Computed values

Bi₃SbTe₆ (R3m, rhombohedral) / hybrid DFT (HSE06) / calculated bandgap: 0.9 eV
Sc₂I₃ (C2/m, monoclinic) / hybrid DFT (HSE06) / calculated bandgap: 0.9 eV
Mg₈Cd₄Zn₄SeS₁₅ (Cm, monoclinic) / r2SCANh / calculated bandgap: 3.4 eV
platinum(II) sulfate (C2/c, monoclinic) / hybrid DFT (HSE06) / calculated bandgap: 3.8 eV
TlNdTe₂ (R3̄m, rhombohedral) / DD-RSH-CAM (remark: 4f levels left out) / calculated bandgap: 0.9 eV
BiSc₁₆In₁₅O₄₈ (R3, rhombohedral) / r2SCANh / calculated bandgap: 3.6 eV
strontium dialuminate (C2/c, monoclinic) / G0W0 with spin-orbit coupling / calculated bandgap: 7.0 eV; vs observed: SrAl4O7 (C2/c): optical gap 5.11 eV (powder, doped with 15% Dy3+, combustion synthesis, UV absorption)
ScZrOs₂ (Fm3̄m, cubic) / DFT (r2SCAN) / calculated bandgap: 0.0 eV
Sr₈V₆O₁₉ (C2/m, monoclinic) / hybrid DFT (HSE06) / calculated bandgap: 0.0 eV
BaMgO₂ (Cmcm, orthorhombic) / DFT (r2SCAN) / calculated bandgap: 3.7 eV
wurtzite-derived magnesium germanium nitride / evGW0 / calculated bandgap: 4.9 eV; vs observed: MgGeN2 (Pna21): band gap 4.28 eV (film, optical transmittance)
Sr2AsBr (R-3m) / hybrid DFT (HSE06) / calculated bandgap: 2.1 eV